Simulation summary

[DFT (PBE)] BiGa₃N₄ (Pm): crystallographic density Dx = 7.170 g/cm3, mean nearest-neighbour (NN) spacing = 2.003 Å, cell length a = 5.593 Å, b = 3.315 Å, c-axis length = 5.934 Å, cell angle beta (conventional cell) = 93.41 degrees
[DFT (PBEsol)] LaAgW₂O₈ (C2/m), -3% isotropic strain within the (001) plane: calculated band-gap energy = 2.59 eV
[r2SCAN meta-GGA] SiGe₇ (Cm), -2% isotropic strain within the (010) plane (remark: doubtful: the gap is so narrow that the bands may be crossed or inverted): calculated smallest direct gap = 0.019 eV
[DFT (PBEsol)] PbHgSe₂, atomically thin sheet, under an in-plane biaxial strain of -0.75%: lowest zone-center optical phonon frequency (negative if imaginary) = 11.18 cm^-1
[DFT (PBE)] Ga5Al3As8 (P3m1), P3m1 order with 12% unlike pairs: configurational energy relative to the ordered P3m1 structure containing 25% unlike pairs = -0.590 meV per atom
[DFT (PBEsol)] orthorhombic V₂O₅ (Pmmn): bulk modulus B = 57 GPa; vs measured: bulk modulus = 50 GPa
[DFT (PBEsol)] TiO₂ (P4₂/nmc): mean atomic volume = 9.7 Å³ per atom; vs measured: TiO2 (P42/mnm): volume = 10.41 Å³/atom (diffraction)
[DFT (PBE)] NiO, atomically thin sheet: density of states within about 0.4 eV of the Fermi energy = 0.876 states/eV per atom, spin polarization P close to the Fermi level = -55.03 %, maximum local spin moment = 0.984 μB